Calculated properties

- SSb4SeTe4 [Cm, #8], sheet, 1 layer thick: SevenNet-l3i5 (machine-learned potential) (remark: doubtful: it includes the strain energy of another functional's geometry) formation enthalpy -0.14 eV atom⁻¹
- Hf2MnFeIr2Al2 [P-4m2], In substituting for Ir (site 1 of 2), 1 in 8: GGA-PBEsol mean density of states in a window of roughly ±0.4 eV centred on EF 0.745 states/eV per atom, electron spin polarization in an energy window around EF -33.17 %, net magnetic moment of the simulation cell (spin only) 2.353 Bohr magnetons, maximum spin magnetic moment on a single atom 0.673 Bohr magnetons
- Co3GeNiSi(100) slab [Pmn2_1, #31], 7.4 Å thick: r²SCAN theoretical band-gap energy 0.00 eV
- InSbTe4 [C2/m, #12]: GGA-PBEsol a-axis length 13.33 Å, unit-cell parameter b 4.323 Å, unit cell dimension c 7.511 Å, ρ 6.880 g/cc, avg. NN distance rNN 3.015 Å, ∠(a, c) of the conventional cell 123.6 °
- Mn-Co-Pt-Zn compound MnCoPtZn [F-43m, #216]: PBEsol+DMFT largest paramagnetic-state d-shell local moment at long times 3.659 Bohr magnetons, highest instantaneous on-site magnetic moment of the d electrons 3.796 Bohr magnetons
- zirconium cobalt arsenide (Zr6CoAs2) [P31m, #157], neutral Co self-interstitial (Co_i), 27-atom supercell, referenced to the pure elements: GGA-PBEsol energy of formation 1.33 eV
- nickel carbide (Ni3C) [P6_322, #182], (11-20) face, 6.8 Å thick: r²SCAN workfunction 4.57 eV
- nickel hafnium arsenide (NiHfAs2), (001) film, approximately 13 Å thick, indexed in the ordered unit cell, with Bi on the outermost As sites: HSE mean density of states in a window of roughly ±0.2 eV centred on EF 0.290 states/eV per atom
- Au-Cu-Sn compound AuCuSn2 [R-3, #148], (11-20) face, 11.0 Å thick: HSE (remark: doubtful: it includes the strain energy of another functional's geometry) surface energy σ 0.73 J m⁻²
- AcBrFI [R3m, #160], sheet, 1 layer thick: r2SCAN+D3(BJ) conduction-band effective mass 0.60 mₑ
- Cl2O5Sb4 [P2_1/c, #14], Br substituting for Cl (Br_Cl), 1/8 substitution: DFT-LDA theoretical largest spacing between adjacent energy levels near the Fermi level 2.571 eV, theoretical energy of the lowest unoccupied state relative to the highest occupied state 2.571 eV; vs observed: undoped Cl2O5Sb4 (P21/c): band gap = 3.4 eV (powder, UV-vis absorption edge)
- manganese copper germanide (Mn2CuGe) [P4/mmm, #123]: PBEsol+DMFT largest paramagnetic-state d-shell local moment at long times 3.044 Bohr magnetons, highest instantaneous on-site magnetic moment of the d electrons 3.320 Bohr magnetons
- lanthanum palladium tin germanide (La3PdSn3Ge2) [P-62m, #189], (10-10) face, 19.8 Å thick: r2SCAN+SOC workfunction 2.59 eV
- lanthanum chromium arsenide (LaCrAs2) [R-3m, #166], (11-20) face, 4.0 Å thick: GGA-PBEsol surface energy σ 1.06 J m⁻²
- Rh2PtSn [P4/mmm], neutral Sn vacancy, 32-atom cell: AM05 mean density of states in a window of roughly ±0.4 eV centred on EF 0.987 states/eV per atom
- zirconium titanium tin oxide (Zr2TiSnO8) [C222, #21]: MACE-MPA-0 (machine-learned potential) aggregate shear-wave velocity VS 2.844 km/s, Debye temperature derived from elastic moduli 396.7 K
- Zr-Ti-Ir-In compound Zr2TiIr2In3 [Amm2, #38], (010) face, 6.4 Å thick: r²SCAN surface energy σ 1.93 J m⁻²
- barium iron antimonide (BaFe4Sb12) [Im-3, #204], neutral Sb monovacancy (V_Sb), supercell of 34 atoms: GGA-PBEsol mean density of states in a window of roughly ±0.4 eV centred on EF 0.794 states/eV per atom, electron spin polarization in an energy window around EF -8.04 %, net magnetic moment of the simulation cell (spin only) 0.698 Bohr magnetons, maximum spin magnetic moment on a single atom 0.248 Bohr magnetons
- uranium ruthenium boride (URuB4) [Cmmm, #65], (010) face, 4.7 Å thick: r2SCAN+rVV10 surface energy σ 3.24 J m⁻²
- Al7As3InP5 [Cm, #8], neutral As monovacancy (V_As) (site 2 of 3), 32-atom supercell, referenced to the pure elements: DFT-LDA (remark: doubtful: it includes the strain energy of another functional's geometry) energy of formation 3.40 eV
- As5Ga6Sb [Pmm2, #25], Si substituting for As (Si_As) (site 2 of 3), 1/20 substitution: r2SCAN+SOC (remark: doubtful: it includes the strain energy of another functional's geometry) substitutional energy 1.29 eV
- MoSe2TaTe2 [P3m1, #156]: GGA-PBEsol mean density of states in a window of roughly ±0.4 eV centred on EF 0.491 states/eV per atom
- BiGeY(001) slab [Cmcm, #63], 6.2 Å thick: r2SCAN+rVV10+SOC theoretical band-gap energy 0.00 eV
- Ni2B [Pnma]: MS1 theoretical band-gap energy 0.00 eV; vs observed: Ni2B (I4/mcm): band gap = 0 eV (metallic, no gap)